crystal  symmetry  system  method  remark  result  observed
Ba₂YTaO₆ (barium yttrium tantalate)  Fm3̄m, No. 225  (110) facet, 6.0 Å thin film  DFT (PBEsol)  -  electron affinity (EA) 2.73 eV  -
fcc copper(001) slab  -  14.3 Å thin film  DFT (LDA)  -  workfunction 4.96 eV  work function = 4.6 eV (single crystal, (001) face)
tetragonal perovskite barium titanium oxide  -  neutral Ti on the Ba site, relative to the pure elements, supercell of 40 atoms  DFT (PBE)  -  defect formation enthalpy ΔHf 2.29 eV  -
CuPt-ordered GaInP₂(112̄0) slab  R3m, No. 160  6.1 Å thin film  PBEsol+D3(BJ)  -  calculated direct band gap 0.747 eV  bulk Ga0.5In0.5P (CuPt-ordered, R3m): band gap = 1.85 eV (298 K, ordered alloy, smallest gap observed)
Cd₄AgAuLi₂  R3m, No. 160  neutral vacancy on the Cd sublattice (next to 1 Ag, 1 Au and 6 Li), 32 atoms per supercell  DFT (PBE)  -  D(E) averaged from about 0.4 eV below to about 0.4 eV above EF 0.304 states/eV per atom  -
Ta₈C₅  R3̄m, No. 166  -  DFT (PBEsol)  -  ΔHf -0.63 eV per atom  -
AlInAsSb  P3m1, No. 156  -  SevenNet-0 (machine-learned potential)  -  ΔHf -0.22 eV per atom  -
Mg₂SnO₄ (magnesium orthostannate)  Pbam, No. 55  (010) facet, 4.9 Å thin film  rigid-ion Morse (force field)  -  γ_surf 1.25 J/m²  -
Ge  Ia-3  -  DFT (r2SCAN)  -  lattice constant a 6.966 angstrom; mass density 5.708 g/cm³; average nearest-neighbor distance ⟨dNN⟩ 2.430 angstrom; minimum pair distance r_min (H atoms omitted) 2.430 angstrom  a = 6.932 Å (BC8, 298 K, metastable, recovered from high pressure, powder X-ray diffraction), density = 5846 kg/m³, or 5.846 g/cm³ (δ, cubic, metastable, decompressed from high pressure)
ZrHf₃S₈  C2/m, No. 12  -  PBE+D3(BJ)  -  mean interlayer distance 5.747 angstrom  -
GeSb₂Se₄  R3m, No. 160  2D slab, 1 monolayer  LDA+SOC  doubtful: it includes the strain energy of another functional's geometry  ΔHf -0.18 eV per atom  -
Pd3AuInSn  P3m1  neutral Pd vacancy (next to 3 Au, 2 In, 3 Pd and 3 Sn), 36-atom cell, from the pure elements  PET-OMAD-S (machine-learned potential)  -  defect formation enthalpy ΔHf 0.73 eV  -
Ge₂As₂Te₅  P3̄m1, No. 164  Al at the Ge position, on 1 of 8 sublattice sites  DFT (LDA)  -  energy of substitution -0.47 eV  -
RhCu  P-6m2  (11-20) surface, 6.7 Å film  DFT (LDA)  doubtful  workfunction 4.98 eV  -
In5Al2P6As  Imm2  Hg substituting for Al (next to 4 P), 1 in 4  WC  -  calculated widest DOS gap near the Fermi level EF 0.696 eV; calculated HOMO-LUMO gap 0.000 eV  -
WSiC₂  P3m1, No. 156  Ga at the Si position (site 2 of 3), on 1 of 12 sublattice sites  PET-MAD-S 1.6 (machine-learned potential)  -  energy of substitution 1.23 eV  -
NaK₃Te₂O₈  P3̄m1, No. 164  -  DFT (PBEsol)  -  average volume per atom 17.5 Å^3/atom  -
ZnMg₃O₄  Pm3̄m, No. 221  neutral Mg on the Zn site, 32 atoms per supercell  HSE06@PBE  -  calculated widest DOS gap near the Fermi level EF 4.603 eV; calculated HOMO-LUMO gap 4.603 eV  -
galena (lead sulphide)  -  (110) facet, 18.8 Å thin film  PW91  doubtful: it includes the strain energy of another functional's geometry  γ_surf 0.37 J/m²  -
Al3BN4  Cmc21  Ge substituting for B, 1 in 8  DFT (r2SCAN)  -  energy of substitution 3.52 eV  -
PdS₂ (palladium disulfide)  Pbca, No. 61  (010) facet, 11.2 Å thin film  DFT (PBEsol)  doubtful  workfunction 4.83 eV  -
β-H₂NiO₂  -  -  r²SCAN+rVV10  -  maximum local spin moment 1.687 μB  ordered moment = 2 μB (beta, brucite type, powder, for Ni, neutron diffraction)
BiSbTe₃  P2/m, No. 10  2D slab, 2 ML  SCAN  -  calculated direct band gap 0.497 eV  -
GaAlSb2  R3m  -  DFT (PBE)  doubtful: it includes the strain energy of another functional's geometry  ΔHf -0.15 eV per atom  -